DFT results

[DFT (PBE)] Sc2GaPAs2 [P-6m2]: density of states within about 0.2 eV of the Fermi level = 0.330 states/eV per atom
[optB88-vdW] Ni6Pd3Fe2Mn [#25], biaxially strained by +0.8% in the (001) plane: net magnetic moment = 1.18 μB per atom
[DFT (PBE)] LiCsH4SO5 [#8], biaxially strained by -3% in the (001) plane: lowest optical phonon at the zone centre (negative if imaginary) = 44.46 cm⁻¹, mean electronic relative permittivity = 2.455, long-wavelength refractive index (mean over directions) = 1.567
[DFT (PBEsol)] Ti2AlAuO6 [#25], at p = 5 GPa: theoretical smallest direct gap = 1.009 eV
[DFT (PBEsol)] beta-Mg3As2 [P-3m1] (remark: doubtful): mean electronic relative permittivity = 11.20, long-wavelength refractive index (mean over directions) = 3.347
[revPBE] Si2CGe [#160]: volume = 15.7 Å³ per atom
[DFT (r2SCAN)] Ge6SiO8 [#186] (remark: doubtful: it includes the strain energy of another functional's geometry): formation energy = -1.56 eV per atom
[PBE+U] Cr2NaF7 [#15]: volume = 13.0 Å³ per atom
[DFT (r2SCAN)] Ru4NbTa3 [#47], at p = 1.5 GPa: density of states within about 0.2 eV of the Fermi level = 0.793 states/eV per atom
[WC] NaCl-type MgTe (remark: doubtful: it includes the strain energy of another functional's geometry): energy relative to the wurtzite structure = -5.75 meV/atom
[DFT (r2SCAN)] antiperovskite AlTi3C, at p = 2 GPa: density of states within about 0.2 eV of the Fermi level = 0.537 states/eV per atom
[DFT (PBEsol)] PbRb2O2 [#19]: bulk modulus = 19 GPa
[AM05] HgCd2Te3 [#119] (remark: doubtful: the gap is so narrow that the bands may be crossed or inverted): theoretical band gap = 0.13 eV
[DFT (PBEsol)] anti-CdI2-type Ta2C, biaxially strained by -2% in the (0001) plane (remark: without LO-TO splitting): highest zone-center phonon frequency = 694 cm⁻¹
[GW (G₀W₀@LDA)] wurtzite ZnS, +2.4% uniaxial deformation along [11-20]: theoretical band gap = 3.36 eV [expt.: unstrained ZnS (2H, P63mc): band gap = 3.91 eV (2 K, gap at Gamma)]
[MS2] In4PAs3 [#215], -0.8% uniaxial deformation along [111]: volume = 27.5 Å³ per atom
[DFT-LDA] L12 MnPt3 [Pm-3m], at 6 GPa: net magnetic moment = 1.01 μB per atom [expt.: MnPt3 (Pm-3m) at ambient pressure: saturation moment per atom = 1.01 μB]
[BLYP] Al3In2CuO8 [#8]: largest spin moment on one atom = 0.103 μB
[DFT (r2SCAN)] beta-NaS, -0.5% uniaxial deformation along [0001]: theoretical band gap = 1.57 eV
[PBEsol+D3(BJ)] LiICl2 [#166]: volume = 28.8 Å³ per atom
[DFT (PBEsol)] BAlSbAs [Pmc21], Pm order with 67% unlike pairs: density = 4.788 g/cm³, mean distance to the nearest neighbour = 2.272 Å
[DFT (PBE)] GaAlIn2O6 [#44] (remark: doubtful): hole mass (harmonic mean over directions) = 1.804 m_e
[DFT-LDA] Mn2Pt3Ni3 [P4mm], +3% uniaxial strain along [100]: density of states within about 0.2 eV of the Fermi level = 1.141 states/eV per atom, spin polarisation near the Fermi level = 23.37 %, largest spin moment on one atom = 3.332 μB
[DFT (r2SCAN)] Rb4HCl3 [#123]: mean electron effective mass = 0.52 electron masses